Simulation summary

formula; symmetry; case; functional; remark; result; experiment
NbIrCuAl5; P3m1; -; PET-OMat-S (machine-learned potential); -; lowest Γ-point phonon frequency excluding acoustic modes (imaginary reported as negative) 82.87 1/cm; -
RbCo3O6 (rubidium cobalt oxide); C2/m; -; BEEF-vdW; -; total magnetic moment per atom 0.20 μB per atom; -
PuFe3B2 (plutonium iron boride); P6/mmm; -; GGA-PBEsol; doubtful; "mass per unit volume 11.48 g/cc; mean NN distance 2.151 Å; unit-cell parameter a 5.101 Å; c-axis lattice parameter 2.781 Å; Fe-site bond length averaged over the 4 nearest neighbours 2.025 Å"; -
CoCu2Sn4; C2/m; -; PET-OMat-S (machine-learned potential); -; bulk modulus B 80 GPa; -
Ag2InSbSe4; Cmme; -; SevenNet-0 (machine-learned potential); -; "shear sound speed (polycrystalline) 1.525 km/s; Debye temperature (elastic) 177.8 K"; -
MnFe2In; P4/mmm; -; HISS; doubtful: it relaxed to a cell whose proportions differ from the given one's by over 8%; theoretical bandgap energy 0.00 eV; -
HfZr2Se6; P-31m; P-31m order with 67% unlike pairs; PET-OMat-S+D3(BJ) (machine-learned potential); -; volume per atom 24.3 Å^3/atom; -
Hg3HfSe2Br6; P21/c; shear strain of +1.12% between the [100] and [010] directions; r2SCAN50; -; theoretical bandgap energy 5.69 eV; -
C8H8I4; P21/c; on the lattice of C8H8Br4; r2SCAN+rVV10+SOC; -; directionally averaged hole effective mass (harmonic mean) 0.974 m0; -
Ti2ReSSe5; Cm; lattice fixed to that of Mo2ReSSe5; OFR2; -; theoretical bandgap energy 0.00 eV; -
GdCoGe3 (gadolinium cobalt germanide); Cmmm; -; GGA-PBEsol; -; lowest Γ-point phonon frequency excluding acoustic modes (imaginary reported as negative) 53.88 1/cm; -
WPtGe; Pnma; -; GGA-PBEsol; -; Debye temperature (elastic) 273.3 K; -
Mn3Co13 intermetallic; Cmm2; -; MACE-MPA-0 (machine-learned potential); -; bulk modulus B 107 GPa; -
ZnAsP; P3m1; -; r²SCAN; -; formation energy from the elements 0.14 eV per atom; -
CoMn intermetallic; P-3m1; -; GGA-PBEsol; -; "DOS within ~0.4 eV of EF 1.277 states/eV per atom; spin polarization near the Fermi level 18.87 %; maximum site-projected spin moment 2.442 μB"; -
Pd2AgCu3 intermetallic; I4/mmm; -; BEEF-vdW; -; DOS within ~0.4 eV of EF 0.290 states/eV per atom; -
CdGa4P4Se; R3m; lattice fixed to that of CdIn4P4Se; GGA-PBEsol; -; theoretical bandgap energy 0.00 eV; -
Ba2Ga3Al4Ge (barium gallium aluminum germanide); P-4m2; +4.5% biaxial strain parallel to (001); r2SCAN+SOC; -; volume per atom 24.1 Å^3/atom; -
CoCuAl6; P-6m2; -; LAK; doubtful; DOS within ~0.2 eV of EF 0.346 states/eV per atom; -
MgCd2HgSe4 (magnesium cadmium mercury selenide); P3m1; -; PBE0; -; theoretical minimum direct energy gap 1.842 eV; -
Ta2Sn3Te10 (tantalum tin telluride); P-3m1; -; rev-vdW-DF2; -; formation energy from the elements -0.13 eV per atom; -
KHgPS4; I-4; -; AM05; -; volume per atom 30.4 Å^3/atom; -
Cu2HgSnSeTe3; Cm; -; rev-vdW-DF2; doubtful: it includes the strain energy of another functional's geometry; formation energy from the elements -0.13 eV per atom; -
C2N4O4S3; C2/c; -1% biaxial strain parallel to (001); HSE06+D3; -; "unit-cell parameter a 14.25 Å; unit-cell edge length b 8.368 Å; c-axis lattice parameter 8.609 Å; mass per unit volume 1.978 g/cc; mean NN distance 1.370 Å; minimum distance from N to its nearest neighbors 1.218 Å"; C2N4O4S3 (C2/c): b = 8.436 Å (single crystal, 293 K, single-crystal X-ray diffraction, on the paper's own axes)